Computed values

DFT (PBE) run on HgCdTe2 (P63mc), on the lattice of HgZnTe2 finished: mean distance to the nearest neighbour = 2.777 Å, mean distance from the Cd site to its 4 nearest neighbours = 2.774 Å
DFT-LDA run on trigonal ordered Hg0.5Zn0.5Te (P3m1) (remark: without LO-TO splitting) finished: highest zone-center phonon frequency = 181 cm⁻¹
DFT (PBE) run on orthorhombic silica (Pna21), -2.25% uniaxial strain parallel to [001] finished: energy relative to the unstrained cell = 1.719 meV/atom, uniaxial stress, positive in tension = -1.511 GPa
r2SCAN meta-GGA run on Nb2MoRu9 (P4/mmm), at 2 GPa finished: lattice constant a = 3.848 Å, lattice constant c = 11.58 Å, density = 11.54 g/cm³, mean distance to the nearest neighbour = 2.702 Å, shortest distance from Ru to its first shell of neighbours = 2.687 Å, longest distance from Ru to its first shell of neighbours = 2.774 Å
r2SCAN meta-GGA run on rhombohedral MgAl2HfO6 (R32) finished: mean electron effective mass = 0.55 electron masses
DFT (PBEsol) run on Co5Ge2Si3 (P4/mmm), at 4 GPa finished: lattice constant a = 2.733 Å, lattice constant c = 14.52 Å, density = 8.028 g/cm³, mean distance to the nearest neighbour = 2.384 Å, shortest distance from Co to its first shell of neighbours = 2.331 Å, longest distance from Co to its first shell of neighbours = 2.733 Å
GFN1-xTB (tight binding) run on orthorhombic boron nitride (Fmm2), -1.2% uniaxial strain parallel to [100] finished: lowest optical phonon at the zone centre (negative if imaginary) = 630.2 cm⁻¹
PET-OMat-S (machine-learned potential) run on tetragonal lithium zinc thiophosphate (I-4), at a pressure of 0.5 GPa finished: lowest optical phonon at the zone centre (negative if imaginary) = 83.73 cm⁻¹
DFT (PBEsol) run on SnSiO4 (P21/c), at 7.5 GPa finished: volume = 9.5 Å³ per atom
HSE06@PBE run on ordered PbS0.5Se0.5, two-dimensional crystal (remark: doubtful) finished: electron affinity = 2.86 eV
r2SCAN meta-GGA run on Hf2TiNb2N5 (Immm) finished: density of states within about 0.2 eV of the Fermi level = 0.429 states/eV per atom
r2SCAN meta-GGA run on monoclinic Al2AsN (Cm), -1% equibiaxial strain in (010) finished: lattice constant a = 12.76 Å, lattice constant b = 3.583 Å, lattice constant c = 6.057 Å, density = 3.849 g/cm³, mean distance to the nearest neighbour = 2.041 Å, shortest distance from N to its first shell of neighbours = 1.879 Å
GW (G₀W₀@PBE) run on InAlN2 (P3m1), at 1.5 GPa finished: calculated smallest direct gap = 1.757 eV [measured: Al0.5In0.5N (alloy, wurtzite, P63mc): optical gap 2.56 eV (film, sputtered on sapphire, degenerate n-type 10^20-10^21 cm-3, Burstein-Moss shifted)]
PBE+U run on SrBi2Fe2O7 (R32) finished: lattice constant a = 5.648 Å, lattice constant c = 24.16 Å
PBE+SOC run on bcc titanium finished: volume = 17.2 Å³ per atom [measured: volume 17.68 Å³/atom (298 K, diffraction)]
rev-vdW-DF2 run on trigonal ordered GeS1.5Se0.5 (P3m1), using the Ti2S3Se cell parameters finished: mean distance to the nearest neighbour = 2.440 Å, mean distance from the Ge site to its 6 nearest neighbours = 2.450 Å
vdW-DF-cx run on rhombohedral In3GaAs2Sb2 (R3m), +1% uniaxial strain parallel to [11-20] finished: energy relative to the unstrained cell = 0.545 meV/atom, uniaxial stress, positive in tension = 0.595 GPa
DFT-LDA run on trigonal Ti2HfCN2 (P3m1) finished: calculated band gap = 0.00 eV
DFT-LDA run on LuSi2NbO8 (I-4m2), -3% biaxial strain in the (001) plane finished: calculated band gap = 2.78 eV
BLYP run on MgCu4Sn (F-43m) finished: calculated band gap = 0.00 eV
SevenNet-l3i5 (machine-learned potential) run on Ni2SeS (P-6m2), +3% uniaxial strain along [1-100] finished: volume = 14.4 Å³ per atom
PBE0@PBE run on tetragonal SrMgSe2 (P4/mmm) finished: calculated smallest direct gap = 2.380 eV
PET-OMAD-S (machine-learned potential) run on 4H-Ge (P63/mmc), -4.5% biaxial strain in the (0001) plane, other dimensions held finished: energy relative to the unstrained cell = 52.11 meV/atom, mean in-plane stress, positive in tension = -8.992 GPa
HSE06@PBE run on trigonal In2Ga5AlN8 (P3m1), +1.6% equibiaxial strain in (0001) finished: calculated smallest direct gap = 1.590 eV
DFT (PBE) run on monoclinic AlAg (C2/m) finished: density of states within about 0.2 eV of the Fermi level = 0.227 states/eV per atom
PW91 run on CuInO2 (P3m1) (remark: doubtful: it includes the strain energy of another functional's geometry) finished: formation energy = -0.84 eV per atom
DFT (PBE) run on tetragonal ordered Sn1.5Ge0.5C (I-4m2), +1.5% uniaxial strain parallel to [110] finished: mean transverse strain = -0.461 %
DFT (PBE) run on rhombohedral Li16Nb2N8O (R-3), +0.75% equibiaxial strain in (11-20) finished: calculated smallest direct gap = 3.530 eV
MACE-MPA-0 (machine-learned potential) run on CdZn2SeTe2 (Cm) (remark: without LO-TO splitting) finished: highest zone-center phonon frequency = 191 cm⁻¹
DFT (PBEsol) run on orthorhombic Ag3Al (Pmmn) finished: density of states within about 0.2 eV of the Fermi level = 0.305 states/eV per atom
DFT (PBEsol) run on tetragonal KNi2Se2 (I4/mmm) finished: volume = 19.3 Å³ per atom [measured: volume 20.49 Å³/atom (diffraction)]
HSE06@PBE run on rhombohedral Li2NbAsO6 (R3) finished: calculated band gap = 4.80 eV